GaAl5As4Sb2 (space group P3m1), Pb substituting for Al (site 2 of 5), 1 in 20 by LDA (remark: doubtful) → cell spin magnetic moment 0.002 Bohr magnetons, maximum spin magnetic moment on a single atom 0.000 Bohr magnetons
RbLiO (space group Pnma) by r²SCAN → V/N 16.9 Å^3/atom [observed: volume = 17.11 Å³/atom (diffraction)]
W3MoSe4Te4 (space group P-6m2) by r²SCAN0 → theoretical widest band gap in the vicinity of the Fermi level 1.419 eV, theoretical E_gap (HOMO-LUMO) 1.419 eV
PbMg2S3, slab model of the (11-20) surface, about 8 Å thick (on the ordered crystal's own axes), with Hg for the outermost Pb by MS-PBEl → electron affinity (EA) 4.75 eV
RbCuO (space group I4/mmm, tetragonal), K-for-Rb substitution, 1 in 12 by HSE06 → theoretical widest band gap in the vicinity of the Fermi level 2.758 eV, theoretical E_gap (HOMO-LUMO) 2.758 eV
K2N2F (space group C2/m), (010) surface, 3.8 Å film by PET-MAD-S 1.6 (machine-learned potential) → surface energy σ 0.34 J/m2
ZnLi2SiSeSTe2 (space group P1, #1) by PBEsol (remark: doubtful) → electron band mass 0.28 m₀
ordered Ag3In0.5Al0.5 (space group R-3, #148), point defect Pb(In), 1 in 4 by PET-OMat-S (machine-learned potential) → substitution energy 0.48 eV
SnGe13 (space group Imm2, #44) by PBEsol → cell length a 4.059 Å, cell parameter along the b axis 28.42 Å, unit-cell parameter c 5.737 Å
CoTeI (space group C2/m, #12), isolated sheet, 2 layers by LDA+U → cleavage energy 0.15 J/m2
B1 ZnS by r²SCAN → V/N 16.2 Å^3/atom [observed: ZnS (4-layer polytype, P63mc): volume = 19.81 Å³/atom (diffraction)]
MnIrO4 (space group I4_1md, #109), neutral point defect O(i), 24-atom cell by HSE06 (remark: doubtful: the cells may be in different spin or electronic states, so their differences needn't come from the stated change) → theoretical widest band gap in the vicinity of the Fermi level 1.165 eV, theoretical E_gap (HOMO-LUMO) 1.165 eV, cell spin magnetic moment 0.000 Bohr magnetons, maximum spin magnetic moment on a single atom 2.928 Bohr magnetons
Al3Cu2Ag3(11-20) (space group R3m, #160), 7.1 Å film by HSE06 (remark: doubtful: it includes the strain energy of another functional's geometry) → surface energy σ 0.99 J/m2
Sn2AuSb(11-20) (space group R-3m, #166), 4.2 Å film by PBEsol → work function 4.60 eV
In3N2As (space group P3m1), Ge substituting for As (site 2 of 2), 1 in 6 by r²SCAN (remark: doubtful) → substitution energy 0.85 eV
Ir3ZrY2 (space group P6_3/mmc, #194) by HSE06 → theoretical bandgap energy 0.00 eV
kieserite-type H2CoSO5, point defect N(O) (next to 1 H and 1 S), 10% N by HSE06 (remark: doubtful: the run may have ended in a false, metastable or unconverged electronic or spin state) → theoretical widest band gap in the vicinity of the Fermi level 1.961 eV, theoretical E_gap (HOMO-LUMO) 0.972 eV, cell spin magnetic moment 5 Bohr magnetons, maximum spin magnetic moment on a single atom 2.694 Bohr magnetons
Ge2As2Te5 (space group P-3m1), Re substituting for Ge, 12.5% Re by r²SCAN0 (remark: doubtful) → theoretical widest band gap in the vicinity of the Fermi level 0.517 eV, theoretical E_gap (HOMO-LUMO) 0.517 eV, cell spin magnetic moment 1.002 Bohr magnetons, maximum spin magnetic moment on a single atom 0.859 Bohr magnetons
Ta8Ge5 (space group R-3m, #166), point defect Al(Ge) (12-fold site), 1 in 10 by PBEsol → substitution energy -0.22 eV
Cu2HgGeSe2Te2 (space group Fmm2), neutral Ge vacancy, 32-atom cell by r²SCAN+SOC → density of states N(E) averaged over approximately EF ± 0.4 eV 0.448 states/eV per atom
Bi2CsF7(100) (space group Cmmm, #65), 14.5 Å film by PBEsol → theoretical bandgap energy 3.56 eV
CrMgRbF6 (space group P312, #149) by r²SCAN+rVV10 → maximum spin magnetic moment on a single atom 2.553 Bohr magnetons
YPd6Bi (space group P4/mmm) by LDA (VWN) → density of states N(E) averaged over approximately EF ± 0.4 eV 0.433 states/eV per atom
GaIn2P2As (space group P-3m1, #164), point defect Se(As), 1 in 4 by BEEF-vdW → substitution energy -1.08 eV
MgAs3P (space group Pc, #7) by GW (G0W0 from r²SCAN) → optical absorption threshold at 10 per micron 2.197 eV, 589 nm reflectivity 34.40 %, index of refraction at 589 nm 3.798, extinction coefficient κ (λ = 589 nm) 0.370, index of refraction at 193 nm 1.863, extinction coefficient κ (λ = 193 nm) 2.713
Mo2RuCu (space group P4mm) by PBEsol → V/N 14.0 Å^3/atom
ZrTi2Mo (space group P4/mmm), V substituting for Ti, 1 in 16 by r²SCAN → cell length a 3.225 Å, unit-cell parameter c 6.906 Å, average of the 13 shortest interatomic distances from the doping site 2.950 Å, ΔV_atom/V_atom -0.669 %
CoRh2W(010) (space group Ama2, #40), 9.2 Å film by optB88-vdW (remark: doubtful) → maximum spin magnetic moment on a single atom 0.467 Bohr magnetons
MgLaPt (space group P4/nmm), (100) surface, 4.2 Å film by PBEsol → work function 2.47 eV
KSe (space group P-62m, #189), neutral point defect V(K) (site 1 of 2), 36-atom cell by r²SCAN+D3(BJ)-ATM (remark: doubtful: the moment doesn't fit the electron count, so bands are partly filled on this k-mesh) → cell spin magnetic moment 0.512 Bohr magnetons, maximum spin magnetic moment on a single atom 0.062 Bohr magnetons
CrScSr3O6 (space group R-3c, #167) by PBEsol (remark: not the ground state) → C33 305.3 GPa, C44 65.38 GPa, maximum spin magnetic moment on a single atom 2.368 Bohr magnetons, ν_VRH 0.251
VTe2 (space group R3m, #160), isolated sheet, 2 layers by vdW-DF2 → density of states N(E) averaged over approximately EF ± 0.2 eV 0.282 states/eV per atom, near-EF spin polarization -58.40 %, maximum spin magnetic moment on a single atom 0.963 Bohr magnetons